Calculated properties

| formula | symmetry | case | theory | remark | result | measured |
|---|---|---|---|---|---|---|
| Si8Ge5Sn3 | P1 | neutral Si vacancy (site 3 of 8), 32-atom cell | DFT-HSE06 | - | average DOS within approximately ±0.4 eV of the Fermi level 0.139 states/eV per atom | - |
| Sn3S4Se2 | - | neutral selenium vacancy defect in a sheet, supercell size: 27 atoms | PBEsol+D3(BJ) | - | EA 5.0 eV | - |
| Sc2VAsO8 | I-4m2 | - | revTPSS | - | heat of formation -2.5 eV atom⁻¹ | - |
| WCs2Br6 | Fm-3m | (110) face, 11.2 Å thick film | r2SCAN+rVV10 | - | average DOS within approximately ±0.2 eV of the Fermi level 1.494 states/eV per atom | - |
| Sn2TiS2Se4 | P-3m1 | iodine atom occupying a selenium lattice site (next to 3 Ti), 1 of 16 replaced | r2SCAN+D3(BJ) | doubtful | net magnetic moment of the simulation cell (spin only) 0.999 μB; maximum local spin moment 0.291 μB | - |
| W2Nb | Cmmm | (010) face, 13.5 Å thick film | SOGGA | doubtful: it includes the strain energy of another functional's geometry | surface energy per unit area 3.3 J m⁻² | - |
| Hg3BeS4 | I-42m | (100) face, 8.4 Å thick film | r2SCAN+D3(BJ) | - | EA 5.3 eV | - |
| ScSrAs | P4/nmm | (100) face, 19.1 Å thick film | r2SCAN+D3(BJ)-ATM | - | surface energy per unit area 1.0 J m⁻² | - |
| ordered Mg0.25Cd0.75S0.75Se0.25 | P3m1 | (11-20) face, 6.2 Å thick film | DFT (LDA) | - | EA 4.1 eV | - |
| InNb4C2P | P-6m2 | (11-20) face, 4.8 Å thick film | r2SCAN+SOC | doubtful: it includes the strain energy of another functional's geometry | surface energy per unit area 2.3 J m⁻² | - |
| ordered Ga0.8Al0.2P | R3m | neutral gallium vacancy defect (site 1 of 4), supercell size: 40 atoms | DFT-PBEsol | doubtful: the moment doesn't fit the electron count, so bands are partly filled on this k-mesh | net magnetic moment of the simulation cell (spin only) 0.639 μB; maximum local spin moment 0.137 μB | - |
| Rh6YSi4 | P-6m2 | - | HISS | - | average DOS within approximately ±0.4 eV of the Fermi level 0.255 states/eV per atom | - |
| PdCs2I2Br4 | I4/mmm | neutral iodine-on-palladium antisite defect, supercell size: 36 atoms | DFT-r2SCAN | - | average nearest-neighbor outward relaxation at the defect site 0.255 Å; maximum host-atom displacement Δr_max 0.255 Å | - |
| BiBa3O | Pm-3m | indium atom occupying a bismuth lattice site, 1 of 8 replaced | DFT (LDA) | doubtful: it includes the strain energy of another functional's geometry | substitution energy E_sub 0.8 eV | - |
| In2NiCa | Cmcm | (001) face, 7.5 Å thick film | HSEsol | - | electron work function 3.9 eV | - |
| YMnVSi2 | I-4m2 | - | DFT-PBEsol | doubtful; without LO-TO splitting | maximum zone-center phonon frequency (no LO-TO splitting) 418 cm-1 | - |
| TaWS2Se2 | Cm | sheet, 2 layers | optB88-vdW | doubtful | electron work function 6.0 eV | - |
| NpCl4 | I41/amd | (110) face, 17.4 Å thick film | DFT-r2SCAN | doubtful: the cell isn't fully relaxed | maximum local spin moment 2.903 μB | - |
| ZrS2 | P21/m | (100) face, 9.6 Å thick film | DFT-r2SCAN | - | E_vac − E_VBM 6.3 eV | ZrS2 (P-3m1): ionisation energy = 6.9 eV (single crystal, (001) face, photoemission threshold) |
| Ni3Cu | R-3m | - | BEEF-vdW | - | net magnetic moment μ 0.4 Bohr magnetons per atom | - |
| InPd12Sb3 | P4/mmm | tin atom occupying an antimony lattice site (site 1 of 2), 1 of 6 replaced | DFT-r2SCAN | - | a 4.013 Å; lattice parameter c 16.02 Å; avg. dopant–NN distance (12 neighbors) 2.830 Å; relative change in volume per atom -0.250 % | - |
| GaCu2BSe2S2 | Ama2 | - | DFT-r2SCAN | - | density ρ 4.997 g/cm³; avg. NN distance r_NN 2.111 Å; a 7.506 Å; lattice constant b 7.462 Å; lattice parameter c 10.20 Å; average distance from Se to the nearest atom 2.096 Å | - |
| Ta2Pt4Ni3 | - | (001) film, about 8 Å thick (on the ordered crystal's own axes) | LDA (VWN) | - | average DOS within approximately ±0.2 eV of the Fermi level 0.976 states/eV per atom | - |
| WMo3P6Sb2 | Cm | - | DFT-PBEsol | - | bulk modulus 170 GPa | - |
| CoCr2Se4 | C2/m | (110) surface, 6.8 Å film | r2SCAN+rVV10 | - | calculated band gap E_g 0.0 eV | - |
| Al2Ni2RhIrTi2 | P-4m2 | neutral titanium-on-aluminum antisite defect, supercell size: 32 atoms | DFT-PBEsol | - | average DOS within approximately ±0.4 eV of the Fermi level 0.814 states/eV per atom | - |
| RbScTe2 | P63/mmc | (11-20) surface, 10.6 Å film | GAM | - | E_vac − E_VBM 3.9 eV | - |
| D03 Fe3Ge | - | manganese atom occupying a germanium lattice site, 1 of 8 replaced | DFT-r2SCAN | - | substitution energy E_sub 0.1 eV | - |
| PtIr2Ti3 | P4/mmm | - | DFT-HSE06 | doubtful: it includes the strain energy of another functional's geometry | heat of formation -1.0 eV atom⁻¹ | - |
| Ag6Sr2Ba | P6/mmm | neutral barium-on-strontium antisite defect, pure-element reservoirs, 27-atom supercell | PET-MAD-S 1.6 (machine-learned potential) | - | E_f -0.1 eV | - |
| GaNiZr4 | P4/mcc | - | DFT-r2SCAN | - | density ρ 7.031 g/cm³; avg. NN distance r_NN 2.729 Å; a 6.617 Å; lattice parameter c 5.322 Å; mean Ga–neighbor distance (10 nearest neighbors) 2.836 Å | - |
| InTeS2 | R-3m | - | OFR2 | - | average DOS within approximately ±0.2 eV of the Fermi level 0.365 states/eV per atom; mean Fermi velocity ⟨v_F⟩ 5.081 10⁵ m/s | - |